{"compound": "trigonal Cd1 F6 Pt1", "space_group": "P-31c", "experiment": "Cd1 F6 Pt1 (R-3): volume 13.82 Å³/atom (diffraction)", "method": "MACE-MPA-0 (machine-learned potential)", "volume [Å³/atom]": 15}
{"compound": "rhombohedral O8 Pd4 Sr1", "space_group": "R-3m", "system": "-3% equibiaxial strain in (0001)", "method": "AM05", "volume [Å³/atom]": 15}
{"compound": "trigonal ordered Hg₀.₂₅Zn₀.₇₅S", "space_group": "P3m1", "system": "+1% equibiaxial strain in (0001)", "method": "DFT-r2SCAN", "volume [Å³/atom]": 21}
{"compound": "hexagonal In1 Pt2", "space_group": "P6₃/mmc", "system": "-1% equibiaxial strain in (0001)", "method": "DFT-r2SCAN", "volume [Å³/atom]": 17}
{"compound": "orthorhombic Co1 Cu8 Ti7", "space_group": "Pmm2", "method": "DFT-r2SCAN", "volume [Å³/atom]": 14}
{"compound": "Ta3NbO10", "space_group": "P1", "system": "-1.5% uniaxial strain along [100]", "method": "DFT-r2SCAN", "volume [Å³/atom]": 12}
{"compound": "monoclinic Au1 Cu1 In2 Se2 Te2", "space_group": "C2", "method": "DFT (LDA)", "volume [Å³/atom]": 28}
{"compound": "tetragonal Cs1 O4 Rb2 Rh1", "space_group": "I-4m2", "method": "DFT-PBEsol", "volume [Å³/atom]": 20}
{"compound": "C2H8ClN5O", "space_group": "P-1", "system": "at 2 GPa", "experiment": "C2H8ClN5O (P-1) at ambient pressure: volume 9.67 Å³/atom (120 K, diffraction)", "method": "HSE06+D3", "volume [Å³/atom]": 9}
{"compound": "Zr2TaMn3", "space_group": "P4/mmm", "method": "DFT-PBEsol", "volume [Å³/atom]": 15}
{"compound": "tetragonal Hf2 N1", "space_group": "I4₁/amd", "method": "DFT-PBEsol", "volume [Å³/atom]": 15}
{"compound": "V8Ir", "space_group": "I4/mmm", "method": "DFT-r2SCAN", "volume [Å³/atom]": 13}
{"compound": "hexagonal Au2 Ga2 In1", "space_group": "P6₃/mmc", "system": "uniaxial strain ∥ [0001]: +2%", "method": "DFT-r2SCAN", "volume [Å³/atom]": 20}
{"compound": "MnFe2Ni8", "space_group": "C2/m", "system": "+2.4% uniaxial strain along [100]", "method": "PET-OMat-S (machine-learned potential)", "volume [Å³/atom]": 11}
{"compound": "orthorhombic Al1 Ga2 N2 P1", "space_group": "Imm2", "system": "-0.5% equibiaxial strain in (010)", "method": "PET-MAD-S 1.6 (machine-learned potential)", "volume [Å³/atom]": 14}
{"compound": "tetragonal Mo3 Nb5", "space_group": "P4/mmm", "system": "at p = 20 GPa", "method": "DFT (LDA)", "volume [Å³/atom]": 15}
{"compound": "triclinic Cu4 Ge1 Zn1", "space_group": "P-1", "method": "DFT-PBEsol", "remark": "doubtful: it relaxed to a cell whose proportions differ from the given one's by over 8%", "volume [Å³/atom]": 12}
{"compound": "orthorhombic C2 Cr3", "space_group": "Pnma", "system": "at p = 3 GPa", "experiment": "C2 Cr3 (Pnma) at ambient pressure: volume 9.02 Å³/atom (diffraction)", "method": "DFT-HSE06", "volume [Å³/atom]": 8}
{"compound": "tetragonal Fe7 N2 Tl1", "space_group": "P4/mmm", "method": "SCAN", "remark": "doubtful", "volume [Å³/atom]": 12}
{"compound": "hexagonal Ag1 Al3 Cu1 In1 Y3", "space_group": "P-6", "method": "PET-MAD-S 1.6 (machine-learned potential)", "volume [Å³/atom]": 21}
{"compound": "HfNb2P", "space_group": "Cmcm", "system": "+3% biaxial strain in the (001) plane", "method": "DFT-PBEsol", "volume [Å³/atom]": 18}
{"compound": "InSbSSe2", "space_group": "P3m1", "system": "+0.5% uniaxial strain along [11-20]", "method": "DFT (LDA)", "volume [Å³/atom]": 24}
{"compound": "trigonal C8 Si5 Ta3", "space_group": "P3m1", "method": "SevenNet-l3i5 (machine-learned potential)", "volume [Å³/atom]": 12}
{"compound": "PbHg3Te4", "space_group": "R3m", "method": "DFT-r2SCAN", "volume [Å³/atom]": 38}